DFT results

Compound; Space group; System; experiment; Functional; Remark; Result
Sc2Fe3Si; P6_3/mmc; double counting: fixed, bands: r2scan, kelvin: 600, wavelength: 5000; -; r2SCAN+DMFT at 600 K with a fixed double counting; -; "paramagnet's gap in DMFT's optics 0.0 eV; reflectance at 5000 nm by DMFT 82 %; absorption coefficient at 5000 nm by DMFT 25.8 per μm; weight of the conductivity under 0.5 eV by DMFT, as a share of the bands' 86 %; solar absorptance of a flat surface by DMFT 38.8 %; daylight transmittance of a metal's 10 nm film by DMFT 22 %"
half-Heusler MgPdSb; -; -; -; the Boltzmann equation for a metal (on r2SCAN's electron-phonon coupling, with PBEsol's spin-orbit correction); -; "mean free path of electrons at 300 K 11.2 nm; phonon-limited resistivity at 300 K in r2SCAN, with any correction for spin-orbit coupling 11.23 μΩ cm; resistivity at 300 K of a square wire 8 nm wide in r2SCAN, with any correction for spin-orbit coupling 23.6 μΩ cm; Drude lifetime of the electrons at 300 K in r2SCAN, with any correction for spin-orbit coupling 11.9 fs; ratio of the highest to the lowest resistivity by direction in r2SCAN, with any correction for spin-orbit coupling 1.00; phonon-limited resistivity at 300 K along the best direction in r2SCAN, with any correction for spin-orbit coupling 11.23 μΩ cm"
(110)-oriented FeBe3 surface; Pm-3m; -; -; r²SCAN; -; work function 4.63 eV
LiTiPt2; I4/mmm; -; -; r²SCAN; -; net magnetic moment 0.00 μB per atom
Pd7Se4; P2_12_12; -; -; r2SCAN+rVV10; -; "width of the hyperbolic range of photon energy 0.00 eV; chroma C* 7; lightness L* 78; redness a* -1; yellowness b* 7; least plasma energy over polarisations 2.04 eV"
NaZnAsO4; P6_3; -; -; r2SCANh; -; formation energy -1.72 eV per atom
Hf2Zr2O; Cmce; -; -; r²SCAN; -; volume 18.7 Å³ per atom
CaRhGe; P4/nmm; -; -; r²SCAN; -; formation energy -0.82 eV per atom
Pd2InAl; P4/mmm; (110) surface; -; GGA-PBEsol; -; work function 4.67 eV
Sc7As2Te2; Imm2; -; -; r2SCAN+rVV10; -; bulk modulus 82 GPa
Hf7ZrO16; P1; (100) surface; -; r²SCAN; -; surface energy 1.45 J/m²
MgTe; F-43m; -; -; derived from AMSET without the carriers' screening of phonons (r2SCAN's bands fitted to HSE06's, with spin-orbit coupling), and from the phonons' Boltzmann equation (r2SCAN+rVV10); -; peak figure of merit with electrons at 600 K for the lattice scaled from 300 K 0.0709
Ti5Te4; I4/m; -; -; r2SCAN, from the optical spectrum; -; plasma energy of the free electrons 1.04 eV
SrCaTl; Pnma; -; -; r²SCAN; -; "density 5.12 g/cm³; energy above competing phases -8 meV/atom; cohesive energy 2.42 eV/atom"
CuGa2O4; I4_1/amd; -; CuGa2O4 (Fd-3m): formation enthalpy -1228 kJ/mol (298 K); r2SCAN+U; -; formation energy -1.74 eV per atom
VCo4Ga3; I4/mmm; -; -; r²SCAN; the magnetic order is undecided; "largest atomic moment 1.05 μB; magnetisation 0.00 T; size of the spin polarisation at Fermi level 0.00 %; lead of parallel spins over the best other order -3 meV per magnetic atom"
MoNi8; I4/mmm; -; -; r²SCAN; -; "mean ε2 of the transitions between bands from 800 to 2500 nm 70.9; mean absorption of a small sphere in water from 700 to 1350 nm 2.4 μm² per μm³; mean absorption of a small sphere in water from 400 to 700 nm 9.7 μm² per μm³"
Ta3SiC; Cmcm; -; -; r²SCAN; -; "density 13.67 g/cm³; energy above competing phases 12 meV/atom; cohesive energy 7.91 eV/atom; states at Fermi level 0.40 per eV per atom"
Bi4SiTe7; P-3m1; -; -; r²SCAN; the doped crystal may be unstable; "electron-phonon coupling λ with 0.05 electrons per atom in r2SCAN 0.61; logarithmic mean energy of the phonons that couple with 0.05 electrons per atom in r2SCAN 6.7 meV; superconducting temperature by anisotropic theory with 0.05 electrons per atom in r2SCAN 1.8 K; superconducting temperature with 0.05 electrons per atom in r2SCAN 1.7 K"
chalcopyrite CuGaTe2; -; temperature: 300; thermal conductivity 7.4 W/(m K) (300 K); HSE; -; lattice thermal conductivity along c at 300 K by the Boltzmann equation in HSE06 10.23 W/(m K)
antimonselite (Sb2Se3); -; -; volume 26.92 Å³/atom (diffraction); r2SCAN+rVV10; -; volume 27.8 Å³ per atom
In2AlAs3; I-4m2; -; -; r²SCAN; -; bulk modulus 63 GPa
NiTi2O5; C2/c; -; -; Boltzmann equation in r2SCAN+U; without scattering by spins; "ratio of the best direction's lattice thermal conductivity to the worst's at 300 K by the Boltzmann equation in r2SCAN+U 1.16; lattice thermal conductivity in its worst direction at 300 K by the Boltzmann equation in r2SCAN+U 8.15 W/(m K); mean lattice thermal conductivity in r2SCAN+U at 300 K 8.66 W/(m K)"
wurtzite InN; P6_3mc; -; formation enthalpy -4.6 kcal/mol, or -0.0997 eV/atom (wurtzite, 298 K); r²SCAN; -; formation energy -0.10 eV per atom